Computed values

With PBE+D3(BJ), we obtain for In$_{3}$Se$_{2}$S in Cm a volume of 28 A^3/atom. When SnO (P4/nmm) is measured, the ionisation energy is 4.65 eV (film, p-type, measured in air, photoelectron spectroscopy in air). Calculations on a sheet of SnO in Pmn21 (2 layers) with LDA yield an ionization energy of 5.4 eV. With HSE06@PBE, we obtain for InGa$_{3}$Se$_{4}$ in P3m1 a calculated width of the largest electronic gap close to E$_{F}$ of 1.233 eV and a calculated E$_{LUMO}$ − E$_{HOMO}$ of 1.233 eV. Calculations on ScCu$_{3}$In$_{2}$O$_{6}$ in C2/m with MACE-MPA-0 (machine-learned potential) yield a volume of 14 A^3/atom. With PBE0@PBE, we obtain for the HfMoN$_{2}$O$_{2}$ (110) surface in C2/m (11.2 Å film) (remark: doubtful: the cells may differ in a second way, such as a distortion that only some of them made, so their differences needn't come from the stated change) a calculated direct gap E$_{g}$,dir of 3.579 eV. With PBEsol, we obtain for Rb$_{2}$AgInBr$_{3}$Cl$_{3}$ in Fmm2 a mean bond length at the Cl site for 2-fold coordination of 2.578 Å. Calculations on a sheet of BN in Fmm2 (1 layer) with r2SCAN+rVV10 yield an ionization energy of 6.0 eV. With PBEsol, we obtain for a sheet of ZrAsBr in P3m1 (1 layer) (remark: doubtful) a conduction band minimum below the vacuum level of 4.5 eV. With LDA, we obtain for the (100) surface of BaCuNiAs2 in I-4m2 (6.3 Å film) a work function of 3.9 eV. With PBEsol, we obtain for the (110) surface of ScTaB2 in Pmn21 (8.4 Å film) a specific surface energy of 2.9 J/m^2. Calculations on Sb substituting for Te (site 2 of 3) in Cd3HgSTe3 in Pm (1 in 12) with PBEsol0 yield a total spin magnetic moment of the cell of 1 μ_B and a maximum site-projected spin moment of 0.172 μ_B. When GeSe (orthorhombic layered, Pnma) is measured, the ionisation energy is 5.48 eV (XPS). Calculations on a sheet of α-GeSe in Pnma (1 layer) with HSE06 yield an ionization energy of 4.8 eV. Calculations on the (001) face of rammelsbergite (NiAs$_{2}$) in Pnnm (3.6 Å film) with PBEsol yield an electronic DOS in a window of about ±0.2 eV centered on the Fermi energy of 0.757 states/eV per atom. With PBE0, we obtain for a neutral Bi-site vacancy in Li$_{3}$Bi in P6$_{3}$/mmc (24-atom cell) a calculated E$_{LUMO}$ − E$_{HOMO}$ of 0.000 eV. With SevenNet-l3i5 (machine-learned potential), we obtain for MgCdZnS2O in Cmc21 a bulk modulus B of 64 GPa. In experiments on SnO2 (P42/mnm), the band gap is 3.5 eV (n-type electrode). Calculations on the SnO$_{2}$ (0001) surface in P3$_{2}$21 (8.5 Å film) with HSE06@PBE yield a calculated direct gap E$_{g}$,dir of 3.341 eV. Measurements on PbS (Fm-3m) find an ionisation energy of 5 eV (photoemission threshold). With revPBE, we obtain for the (001) surface of galena (PbS) in Fm-3m (17.7 Å film) an ionization energy of 4.2 eV. Calculations on a Pb atom occupying an Al lattice site (site 2 of 2) in defect chalcopyrite CdAl$_{2}$Te$_{4}$ (1 in 10) with LDA (remark: doubtful: it includes the strain energy of another functional's geometry) yield a substitutional energy of 1.5 eV. With PW91, we obtain for InAl$_{2}$GaO$_{6}$ in R3 a volume of 10 A^3/atom. With PBE+D3(BJ), we obtain for a sheet of TiZrNTe$_{2}$ in R3m (2 layers) a cleavage energy E$_{cl}$ of 0.6 J/m^2. With r2SCAN, we obtain for Li$_{4}$Zn$_{4}$AsP$_{3}$ in P$\bar{4}$3m a formation energy of -0.6 eV per atom. With PBEsol, we obtain for GeSi2N4 in Pm a ⟨ε$_{∞}$⟩ of 4.577. With PBE, we obtain for H substituting for N in Hf2CN in P4/mmm (1 in 8) a unit-cell edge length a of 3.252 Å, a lattice parameter c of 4.585 Å, a mean dopant–neighbour distance over the 6 closest atoms of 2.388 Å and a relative variation of the volume per atom of 0.263 %. Calculations on the 2H-CuAlO$_{2}$ (11$\bar{2}$0) surface in P6$_{3}$/mmc (5.7 Å film) with PBEsol yield a calculated direct gap E$_{g}$,dir of 1.597 eV. Calculations on a neutral O vacancy (next to 3 Nb) in B-Nb2O5 in C2/c (28-atom cell) with PBE yield an average outward movement of the atoms coordinating the defect site of 0.047 Å and a maximum change in position of a host atom of 0.211 Å. Calculations on the (001) surface of MgGeO2 in Pnma (15.1 Å film) with LDA (remark: doubtful: it includes the strain energy of another functional's geometry) yield a specific surface energy of 0.6 J/m^2. Calculations on the (100) surface of Ga2AlP3 in Imm2 (3.9 Å film) with LDA (remark: doubtful: it includes the strain energy of another functional's geometry) yield a specific surface energy of 0.8 J/m^2. With r2SCAN, we obtain for PbNbO$_{3}$ in Pm$\bar{3}$m a bulk modulus B of 195 GPa. With r2SCAN, we obtain for the PdNiGe$_{2}$ (100) surface in Pmn2$_{1}$ (3.5 Å film) (remark: doubtful: it includes the strain energy of another functional's geometry) a specific surface energy of 1.1 J/m^2. With WC, we obtain for the TiHfCN (110) surface in P4/mmm (8.9 Å film) (remark: doubtful: it includes the strain energy of another functional's geometry) a specific surface energy of 1.7 J/m^2. Calculations on CdBe$_{4}$Au$_{3}$ in R3 with r2SCAN yield an electronic DOS in a window of about ±0.4 eV centered on the Fermi energy of 0.194 states/eV per atom. Calculations on the (100) surface of ScInN2 in C2/m (14.5 Å film) with PBEsol yield a specific surface energy of 2.2 J/m^2.